Computed values

LiPdSnY (#216) by r²SCAN => lattice thermal conductivity at 300 K, averaged over x, y and z 4.554 W/(m K), average lattice thermal conductivity of the isotopically pure crystal at 300 K 4.783 W/(m K)
S₂Zr (#186) by rev-vdW-DF2 => lattice thermal conductivity at 300 K, averaged over x, y and z 10.11 W/(m K), basal-plane (⊥ c) lattice thermal conductivity at T = 300 K 13.87 W/(m K), c-axis lattice thermal conductivity at 300 K 2.576 W/(m K), average lattice thermal conductivity of the isotopically pure crystal at 300 K 10.27 W/(m K) [measured: S2Zr (P-3m1): thermal conductivity 2.22 W/(m K)]
S₂SeZn₃ (#156), (0001) biaxial strain, ε = +3% by PET-OMAD-S+D3(BJ) (machine-learned potential) => lattice thermal conductivity at 300 K, averaged over x, y and z 15.89 W/(m K), basal-plane (⊥ c) lattice thermal conductivity at T = 300 K 16.69 W/(m K), c-axis lattice thermal conductivity at 300 K 14.28 W/(m K), average lattice thermal conductivity of the isotopically pure crystal at 300 K 16.67 W/(m K)
strontiofluorite (F₂Sr), initial structure: fluorite by PBEsol => lattice thermal conductivity at 300 K, averaged over x, y and z 8.030 W/(m K), average lattice thermal conductivity of the isotopically pure crystal at 300 K 8.041 W/(m K) [measured: thermal conductivity 0.1 W/(cm K)]
O₄PbSi (#13) by PET-OMat-S (machine-learned potential) => lattice thermal conductivity at 300 K, averaged over x, y and z 8.229 W/(m K), average lattice thermal conductivity of the isotopically pure crystal at 300 K 8.256 W/(m K)
As₂BGa (#115), P = 3 GPa by PET-OMAD-S+D3(BJ) (machine-learned potential) => lattice thermal conductivity at 300 K, averaged over x, y and z 58.23 W/(m K), basal-plane (⊥ c) lattice thermal conductivity at T = 300 K 64.50 W/(m K), c-axis lattice thermal conductivity at 300 K 45.67 W/(m K), average lattice thermal conductivity of the isotopically pure crystal at 300 K 60.65 W/(m K)
anatase O₂Ti by PET-OMat-S+D3(BJ) (machine-learned potential) => lattice thermal conductivity at 300 K, averaged over x, y and z 9.314 W/(m K), average lattice thermal conductivity of the isotopically pure crystal at 300 K 9.342 W/(m K) [measured: O2Ti (anatase, I41/amd): thermal conductivity 5.7 W/(m K) (300 nm polycrystalline sputtered film, through-thickness, electrical conductivity below 3 S/m, pulsed light heating thermoreflectance)]
zinc-blende CdS (F-43m) by PBEsol => lattice thermal conductivity at 300 K, averaged over x, y and z 15.95 W/(m K), average lattice thermal conductivity of the isotopically pure crystal at 300 K 16.84 W/(m K) [measured: CdS (P63mc): thermal conductivity 20 W/(m K) (283 K, handbook value)]
CdGa₂O₄ spinel by PBEsol => lattice thermal conductivity at 300 K, averaged over x, y and z 11.71 W/(m K), average lattice thermal conductivity of the isotopically pure crystal at 300 K 11.84 W/(m K)
cubic diamond (C) by PET-OMAD-S (machine-learned potential) => lattice thermal conductivity at 300 K, averaged over x, y and z 2038 W/(m K), average lattice thermal conductivity of the isotopically pure crystal at 300 K 2744 W/(m K) [measured: thermal conductivity 2000 W/(m K) (diamond, 293 K)]
SnSi4C5 (R3m) by r²SCAN (remark: doubtful) => lattice thermal conductivity at 300 K, averaged over x, y and z 133.4 W/(m K), c-axis lattice thermal conductivity at 300 K 51.45 W/(m K), average lattice thermal conductivity of the isotopically pure crystal at 300 K 165.5 W/(m K)
Mg₃O₄Zn (#47) by PET-OMat-S+D3(BJ) (machine-learned potential) => lattice thermal conductivity at 300 K, averaged over x, y and z 19.30 W/(m K), average lattice thermal conductivity of the isotopically pure crystal at 300 K 20.00 W/(m K)